DFT results

We ran r2SCAN+rVV10 on magnesium monosulfide (P63/mmc) and found that its volume per atom is 20.9 Å^3/atom. When MgS (Fm-3m) is measured, the volume is 17.61 Å³/atom (diffraction).